We ran PBE0 on ordered LiSr₀.₅Ca₀.₅As (P3̄m1) and found that its calculated band gap E_g is 2.35 eV.

We ran HISS on FeIr7 (Fm-3m) (at 20 GPa) (remark: not the ground state) and found that its V/N is 13.1 Å^3/atom.

When ordered In₀.₅Ga₀.₅S₀.₇₅Se₀.₂₅ (P3m1) (P = 4.5 GPa) is calculated with PBEsol+D3(BJ), the V/N is 21.2 Å^3/atom.

When ordered Hf₀.₇₅Zr₀.₂₅S₂ (Pm) is calculated with HSE06+D3(BJ), the V/N is 21.5 Å^3/atom.

We ran rVV10 on ZnAsSe₂S (P1̄) and found that its lowest zone-center optical phonon frequency (negative if imaginary) is 25.45 cm^-1.

When SrAgLiSi₂ (I4̄m2) is calculated with SevenNet-l3i5 (machine-learned potential), the bulk modulus is 52 GPa.

We ran HSE06+BSE on AgBC₄P₃N (R3m) and found that its lowest direct exciton binding energy is 1.685 eV and its lowest optically allowed excitonic transition energy is 2.799 eV.

We ran DFT-HSE06 on Zr₅SiN₈ (R3̄m) and found that its calculated band gap E_g is 1.76 eV.

We ran BLYP on FeGa₂ (Pmmm) and found that its net spin moment is 0.00 Bohr magnetons per atom.

Experiment gives ZnTe (F-43m) a volume of 28.22 Å³/atom (diffraction). We ran DFT-PBEsol on ZnTe (Pnma) (remark: doubtful: the cell may not be fully relaxed) and found that its V/N is 32.2 Å^3/atom.

When V2Ti2CN (Pm) is calculated with DFT-PBEsol (remark: doubtful: it relaxed to a cell whose proportions differ from the given one's by over 8%), the bulk modulus is 221 GPa.

When HgHCl (P1) is calculated with rVV10, the D_calc is 5.684 g/cm³, the mean nearest-neighbor separation is 2.013 Å, the a is 3.910 Å, the b-axis length is 3.929 Å, the unit-cell parameter c is 10.37 Å and the average nearest-neighbor distance at the 9-coordinate Cl site is 3.095 Å.

We ran DFT-HSE06 on LuB₂C₂ (I4/mcm) and found that its E_f is -0.45 eV/atom.

We ran DFT (LDA) on Ba₂AuP (R3̄m) and found that its electron effective mass m* is 0.27 m_0.

When Pt₂AuCu (P4/mmm) is calculated with MACE-MPA-0 (machine-learned potential) (remark: without LO-TO splitting), the maximum zone-center phonon frequency (no LO-TO splitting) is 199 cm^-1.

We ran DFT-PBEsol on CaMgAu2Al (I-4m2) and found that its V/N is 20.8 Å^3/atom.